Simulation summary

With AM05, we obtain for Nb substituting for W (next to 8 V and 6 W) in TaV2W3 (space group P4/mmm) (1 in 12) a density of states N(E) averaged over approximately EF ± 0.4 eV of 0.895 states/eV per atom.
With optB86b-vdW, we obtain for In2GaN3(10-10) (space group P-3m1, no. 164) (8.3 Å thick film) a calculated energy gap of 0.0 eV.
With GGA-PBEsol, we obtain for the point defect Hf_V in MnBiVO5 (space group P1, no. 1) (substituted fraction x = 1/4) (remark: doubtful) a calculated largest energy gap near the Fermi level of 0.469 eV. In the lab, undoped MnBiVO5 (P-1) shows a band gap of 1.8 eV (powder, diffuse reflectance).
With PET-OMat-S (machine-learned potential), we obtain for Y2Ni3Cu (space group P63/mmc) a formation enthalpy of -0.4 eV atom⁻¹.
With r²SCAN, we obtain for RbK3Na2As2(11-20) (space group P3m1, no. 156) (13.3 Å thick film) a calculated direct gap Eg,dir of 0.310 eV.
Calculations on SrNiGe2 (space group P2/m, no. 10) with r²SCAN yield a lattice parameter along the a axis of 4.146 Å, a unit cell dimension b of 4.442 Å and a c lattice constant of 8.872 Å.
Calculations on Pt substituting for Fe in FeIr7 (space group I4/mmm) (1 in 4) with HSE yield a density of states N(E) averaged over approximately EF ± 0.4 eV of 0.591 states/eV per atom, a spin polarization near the Fermi level of -1.26 % and a largest local magnetic moment (spin contribution) of 3.717 Bohr magnetons.
With r²SCAN, we obtain for LaY5Sb6 (space group C2/m, no. 12) a lattice parameter along the a axis of 7.680 Å, a unit cell dimension b of 13.30 Å, a c lattice constant of 7.682 Å, a calculated density of 5.898 g/cm³, an average nearest-neighbor distance ⟨dNN⟩ of 3.102 Å and an angle between the a and c axes of the conventional cell of 109.5 deg.